DFT results

1. B1 PbTe: rev-vdW-DF2 volume per atom 36 A^3/atom; vs experiment: volume = 33.73 Å³/atom (diffraction)
2. hexagonal WC [P6$_3$mc, No. 186], +2% biaxial strain in the (0001) plane: TPSS electronic density of states near the Fermi level (within about 0.2 eV) 0.461 states/eV per atom
3. monoclinic Ge$_3$Si$_7$ [Cm, No. 8]: PBE volume per atom 21 A^3/atom
4. rhombohedral Cu$_3$Zn [R$\bar{3}$m, No. 166]: PET-OMat-S (machine-learned potential) volume per atom 12 A^3/atom
5. GaBSb2 [R3m]: PET-OMAD-S (machine-learned potential) lowest q = 0 optical phonon frequency ν$_{opt}$ (minus sign if imaginary) 56.83 cm⁻¹
6. trigonal Mo$_2$S$_3$Te [P3m1, No. 156]: LDA theoretical E$_g$ 0.2 eV
7. hexagonal Eu$_6$CdIn [P$\bar{6}$m2, No. 187]: r2SCAN (remark: doubtful: it includes the strain energy of another functional's geometry) formation energy per atom -0.3 eV per atom
8. monoclinic CuC$_2$N$_2$Te$_2$ [C2/m, No. 12]: PBE electronic density of states near the Fermi level (within about 0.2 eV) 0.114 states/eV per atom